First-principles data

| compound | symmetry | case | theory | remark | result | lab value |
|---|---|---|---|---|---|---|
| GeSSe | P3m1 | - | PBE+D3(BJ) | - | elastic constant C12 44.56 GPa; elastic constant C33 32.82 GPa; elastic constant C44 10.79 GPa | - |
| Sn2SeTe | R-3m, No. 166 | P = 6 GPa | PBEsol | without LO-TO splitting | highest zone-center phonon frequency 143 cm⁻¹ | - |
| TiZr2N3 | P-3m1, No. 164 | - | PBEsol | - | volume 11.0 Å³ per atom | - |
| MgCuO2 | P-6m2, No. 187 | - | vdW-DF-cx | without LO-TO splitting | highest zone-center phonon frequency 518 cm⁻¹ | - |
| CdZnO2 | P3m1, No. 156 | cell parameters taken from MgZnO2 | MACE-MPA-0 (machine-learned potential) | without LO-TO splitting | highest zone-center phonon frequency 641 cm⁻¹ | - |
| Pb3ZrTi2O9 | Cmmm, No. 65 | P = 2 GPa | r2SCAN | - | calculated band gap 2.43 eV | - |
| Cd2SeS | P-4m2, No. 115 | ε_[100] = +1%, uniaxial | Stillinger-Weber (force field) | - | energy relative to the unstrained cell 0.737 meV/atom; uniaxial stress, positive in tension 0.899 GPa | - |
| Ag2TaSbO6 | R-3, No. 148 | - | HSE06@PBE | - | calculated band gap 3.40 eV | - |
| Sr2HfZrO6 | Fm-3m, No. 225 | - | PBEsol | - | formation energy -3.36 eV per atom | - |
| Y2MnAlO6 | R-3, No. 148 | - | PET-OMat-S (machine-learned potential) | without LO-TO splitting | highest zone-center phonon frequency 667 cm⁻¹ | - |
| ZnTe | F-43m | - | r2SCAN | - | melting point 1431 K | melting point 1300 °C (congruent, maximum melting point) |
| BaSr2Zr3O9 | P-3m1, No. 164 | - | mBJ | - | hole mass (harmonic mean over directions) 1.512 m_e | - |
| W3MoS8 | Imm2, No. 44 | ε_[100] = -1%, uniaxial | GFN1-xTB (tight binding) | - | volume 17.0 Å³ per atom | - |
| KYS2 | R-3m, No. 166 | P = 3 GPa | PBE | - | volume 24.5 Å³ per atom | KYS2 (R-3m) at ambient pressure: volume 25.54 Å³/atom (293 K, diffraction) |
| Ba3CoGe5O14 | P321 | - | r2SCAN | - | net magnetic moment 0.13 μB per atom | - |
| Sr2MnTeO6 | I4/m, No. 87 | - | PBEsol | not the ground state | volume 12.8 Å³ per atom | - |